Q: What does DFT-LDA give for GaB5N3P3 in P3m1?
A: The volume is 11 Å³/atom.

Task: estimate the DFT-LDA result for Sn2Ga2Ni3 in Cm (-1% uniaxial strain along [100]).
Answer: volume 15 Å³/atom

Q: What does GFN1-xTB (tight binding) give for Ti4C3 in R-3m (+3% biaxial strain in the (10-10) plane) (remark: doubtful: it relaxed to a cell whose proportions differ from the given one's by over 8%)?
A: The volume is 13 Å³/atom.

Q: What does DFT (PBEsol) give for cotunnite (PbCl2) in Pnma (+0.8% uniaxial strain along [100])?
A: The volume is 26 Å³/atom.
In the lab, unstrained PbCl2 (Pnma) shows a volume of 25.91 Å³/atom (diffraction).

Task: estimate the PET-OMAD-S+D3(BJ) (machine-learned potential) result for Nb2AsP in Pc (at 12 GPa).
Answer: volume 15 Å³/atom

Task: estimate the DFT (PBE) result for InSbTe4 in Cmmm.
Answer: volume 38 Å³/atom

Task: estimate the DFT (PBEsol) result for Ge2SiN4 in Cc (+1.5% biaxial strain in the (001) plane).
Answer: volume 11 Å³/atom

Task: estimate the rSCAN result for BiLi4H4 in I4/m.
Answer: volume 11 Å³/atom

Task: estimate the r2SCAN meta-GGA result for niobium phosphide in I41md (+0.8% uniaxial strain along [110]).
Answer: volume 16 Å³/atom

Q: What does DFT (PBE) give for ZrSi3C2Ge2 in P3m1?
A: The volume is 15 Å³/atom.

Q: What does DFT (PBEsol) give for RuO2 in P42/mnm (-2.4% biaxial strain in the (001) plane)?
A: The volume is 10 Å³/atom.
Experiment gives unstrained RuO2 (P42/mnm) a volume of 10.45 Å³/atom (diffraction).

Task: estimate the PET-OMat-S (machine-learned potential) result for AlRu2Mn in I4/mmm.
Answer: volume 13 Å³/atom